First-principles data

Q: What does GW (G0W0@r²SCAN) give for monoclinic Cu$_{2}$ZnGeTe$_{2}$S$_{2}$ (C2, no. 5)?
A: The calculated band gap E$_{g}$ is 0.95 eV.

Task: estimate the r²SCAN shifted to the HSE06 gap result for orthorhombic LiCuPuSe$_{3}$ (Cmcm, no. 63).
Answer: coefficient of direct absorption for 589 nm light 23 per μm

Q: What does r²SCAN with HSE06 band edges give for gadolinium replacing strontium in rhombohedral Sr$_{6}$ScAl(BO$_{3}$)$_{6}$ (R$\bar{3}$, no. 148) (remark: 4f levels left out)?
A: The (+/0) charge transition level above the VBM is 5.69 eV, the (+/0) charge transition level below the CBM is 1.20 eV, the (0/-) charge transition level above the VBM is 5.84 eV and the (0/-) charge transition level below the CBM is 1.06 eV.

Task: estimate the r²SCAN + spin-orbit coupling result for tetragonal SrCrF$_{4}$ (I4/mcm, no. 140).
Answer: m$_{L}$(Cr) with spins along the c direction -0.010 μB

Q: What does r²SCAN + spin-orbit coupling give for tetragonal SrFe$_{2}$AsP (I4mm, no. 107)?
A: The MAE density is 0.056 MJ/m³ and the E$_{MCA}$ is 0.017 meV per magnetic atom.

Q: What does r2SCAN give for orthorhombic Pt$_{2}$NbGe (Pmma, no. 51)?
A: The principal EFG component V$_{zz}$ at the Pt site is 12.6 ×10²¹ V/m² and the EFG asymmetry (Pt) is 0.84.

Task: estimate the r2SCAN result for tetragonal Y$_{2}$CoAu (P4/mmm, no. 123).
Answer: principal EFG component V$_{zz}$ at the Au site -19.3 ×10²¹ V/m², EFG asymmetry (Au) 0.00, abs(C$_{Q}$) for Au 255 MHz and highest ν$_{NQR}$(Au) 128 MHz

Q: What does r²SCAN + spin-orbit coupling give for tetragonal Ti$_{4}$MnSb$_{2}$ (I4/mcm, no. 140)?
A: The MAE density is -0.066 MJ/m³ and the E$_{MCA}$ is -0.055 meV per magnetic atom.

Task: estimate the r2SCAN result for tetragonal La$_{2}$Au (I4/mcm, no. 140).
Answer: abs(C$_{Q}$) for Au 98.6 MHz and highest ν$_{NQR}$(Au) 49.3 MHz

Q: What does r²SCAN+rVV10 give for hexagonal Ba$_{3}$Ca$_{2}$Sb$_{3}$ (P6$_{3}$/mcm, no. 193)?
A: The nearest-neighbour bond length d(Ba–Sb) is 3.38 angstrom and the nearest-neighbour bond length d(Ca–Sb) is 3.49 angstrom.

Q: What does r²SCAN + spin-orbit coupling give for orthorhombic VCrFe$_{14}$ (Cmmm, no. 65)?
A: The MAE density is 0.075 MJ/m³, the E$_{MCA}$ is 0.0055 meV per magnetic atom, the anisotropy field is 0.099 T, the hardness parameter κ is 0.16 and the theoretical maximum energy product is 142 kJ/m³.

Q: What does r2SCAN give for orthorhombic Ba$_{8}$IrAu$_{3}$ (C222, no. 21)?
A: The principal EFG component V$_{zz}$ at the Ir site is -2.12 ×10²¹ V/m², the EFG asymmetry (Ir) is 0.31, the abs(C$_{Q}$) for Ir is 41.8 MHz and the highest ν$_{NQR}$(Ir) is 21.2 MHz.

Q: What does r²SCAN + spin-orbit coupling give for LaMnPdSi2 (I-4m2)?
A: The m$_{L}$(La) with spins along the c direction is -0.002 μB, the m$_{L}$(Mn) with spins along the c direction is 0.006 μB, the m$_{orb}$(La) for M ∥ a is -0.001 μB and the m$_{orb}$(Mn) for M ∥ a is 0.012 μB.

Q: What does r²SCAN + spin-orbit coupling give for tetragonal Fe$_{7}$Ga (I4/mmm, no. 139)?
A: The MAE density is 0.45 MJ/m³, the E$_{MCA}$ is 0.038 meV per magnetic atom, the anisotropy field is 0.52 T, the hardness parameter κ is 0.34 and the theoretical maximum energy product is 692 kJ/m³.
In the lab, Fe0.875Ga0.125 (alloy, Im-3m) shows a magnetic anisotropy constant of 0.055 MJ/m³ (single crystal).

Q: What does r²SCAN+rVV10 give for CaBi2 (Cmcm)?
A: The spectral width of the hyperbolic regime is 0.47 eV.

Q: What does r2SCAN give for tetragonal TiCo$_{2}$Al$_{5}$ (I4/mmm, no. 139)?
A: The elastic constant C$_{11}$ is 264 GPa, the elastic constant C$_{12}$ is 83.9 GPa, the elastic constant C$_{13}$ is 89.1 GPa, the elastic constant C$_{33}$ is 221 GPa, the elastic constant C$_{44}$ is 115 GPa and the elastic constant C$_{66}$ is 134 GPa.

Task: estimate the r2SCAN result for tetragonal MgFe$_{2}$CoC (P4/mmm, no. 123).
Answer: intraband plasma frequency 2.31 eV, RMS Fermi velocity 2.70 ×10⁵ m/s and λ × ρ$_{0}$ 26.8 ×10⁻¹⁶ Ω m²

Task: estimate the G0W0@HSE06 result for kesterite copper zinc germanium selenide (at the r2SCAN geometry).
Answer: calculated band gap E$_{g}$ 1.37 eV
When it is measured, the band gap is 1.38 eV (powder, diffuse reflectance).

Task: estimate the r2SCAN result for Au-197 Mossbauer data on orthorhombic PtAg$_{8}$Au$_{2}$ (Immm, no. 71).
Answer: nuclear quadrupole splitting of Au -0.83 mm/s, principal EFG component V$_{zz}$ at the Au site -7.03 ×10²¹ V/m² and EFG asymmetry (Au) 0.86

Task: estimate the r²SCAN + spin-orbit coupling result for cubic ScMn$_{3}$C (Pm$\bar{3}$m, no. 221).
Answer: Mn orbital moment for magnetization along [1 $\bar{1}$ $\bar{1}$] 0.009 μB and Mn orbital moment for magnetization along [110] 0.009 μB

Task: estimate the DD-RSH-CAM result for I substituting for Te (I(Te)) in rhombohedral SbSiTe3 (R-3) (remark: further charges may be stable).
Answer: (+/-) charge transition level above the VBM 0.77 eV and (+/-) charge transition level below the CBM 0.12 eV

Q: What does r²SCAN+rVV10 with HSE06 band edges give for P-62m CaAgAs(10-10) on I41/amd GdVO4(100) (remark: 4f levels left out)?
A: The electron barrier from GdVO$_{4}$ into CaAgAs is -0.15 eV.

Task: estimate the r²SCAN+rVV10 result for La6IrBr11 (C2/m).
Answer: principal EFG component V$_{zz}$ at the Ir site 95.8 ×10²¹ V/m², EFG asymmetry (Ir) 0.09, abs(C$_{Q}$) for Ir 1891 MHz and highest ν$_{NQR}$(Ir) 947 MHz

Q: What does HSE06 give for a random alloy of CuAl0.25B0.75Se2 (I-42d)?
A: The calculated band-gap bowing is -0.05 eV.

Q: What does r2SCAN give for monoclinic Cu$_{2}$ZnSiSeS$_{3}$ (Cm, no. 8)?
A: The u$_{rms}$(S) along a at 298 K is 0.090 angstrom, the root mean square displacement (RMSD) of S along the crystallographic b axis at 298 K is 0.088 angstrom and the rms displacement of S along c at 298 K is 0.086 angstrom.

Q: What does r²SCAN + spin-orbit coupling give for orthorhombic MgMnF$_{4}$ (Cmmm, no. 65)?
A: The m$_{L}$(Mn) with spins along the c direction is 0.002 μB and the Mn orbital moment for magnetization along the b axis is 0.002 μB.

Task: estimate the r²SCAN + spin-orbit coupling result for orthorhombic ZrFeZn$_{2}$ (Cmcm, no. 63).
Answer: Zr orbital moment for magnetization along the b axis -0.015 μB and Fe orbital moment for magnetization along the b axis 0.056 μB

Q: What does HSE06 + spin-orbit coupling give for B1 calcium telluride?
A: The intrinsic Seebeck coefficient at 900 K with DOS scattering is -39 uV/K.

Q: What does r2SCAN give for orthorhombic Sr$_{2}$PtIrN$_{2}$ (Pmmm, no. 47)?
A: The abs(C$_{Q}$) for Ir is 1113 MHz and the highest ν$_{NQR}$(Ir) is 557 MHz.

Q: What does r2SCAN give for tetragonal TaAuZn$_{2}$ (P4/mmm, no. 123)?
A: The abs(C$_{Q}$) for Au is 100 MHz and the highest ν$_{NQR}$(Au) is 50.2 MHz.

Q: What does r²SCAN+U shifted to the HSE06 gap give for monoclinic RbBa$_{2}$CeBr$_{8}$ (P2/m, no. 10)?
A: The photon energy at which the direct absorption coefficient reaches 1 μm⁻¹ is 6.11 eV, the calculated absorption onset energy minus bandgap is 1.27 eV, the photon energy at which the direct absorption coefficient reaches 10 μm⁻¹ is 7.71 eV, the coefficient of direct absorption for 589 nm light is 0.00 per μm and the theoretical maximum power conversion efficiency of a 0.5 μm thick solar cell from direct absorption is 0.0 %.

Task: estimate the r²SCAN + spin-orbit coupling result for monoclinic Cu$_{2}$ZrSeS$_{2}$ (C2/m, no. 12) (remark: The undoped crystal's own electrons and holes change the coefficient by 10 μV/K or more up to 10¹⁸ per cm³ at 600 K and up to 10¹⁹ at 900 K, and the second set's often at heavier doping and lower temperature too. Those values hang on the gap, and on giving electrons and holes the same relaxation time. r2SCAN usually makes a gap too narrow. HSE06 gives these bands a gap of 1.23 eV).
Answer: σ/τ (undoped, best-conducting axis, 300 K) 7.2e-06 ×10¹⁸ per Ω m s and undoped σ/τ along the second-best conducting axis at room temperature 2e-06 ×10¹⁸ per Ω m s